Simulation summary

The (100) surface of Ag2PAs2Br (Pmn21) (5.6 Å film) was studied in PBE (remark: doubtful: the cells may differ in a second way, such as a distortion that only some of them made, so their differences needn't come from the stated change), where its theoretical smallest direct gap equals 0.284 eV.
The (010) surface of MgZn2O3 (Imm2) (19.4 Å film) was studied in PBEsol, where its theoretical smallest direct gap equals 1.521 eV. Experiment gives MgZn2O3 (alloy, P63mc) a band gap of 3.99 eV (film, optical transmission).
Within HSE06@PBE, sodium bismuth sulfide (010) (Fdd2) (11.6 Å film) is found to have a theoretical smallest direct gap of 1.358 eV. As measured, NaBiS2 (alloy, Fm-3m) has a band gap of 1.4 eV (nanostructure, optical absorption).
Within PBE0@PBE, GeSiO4 (110) (C2221) (15.0 Å film) is found to have a theoretical smallest direct gap of 7.088 eV.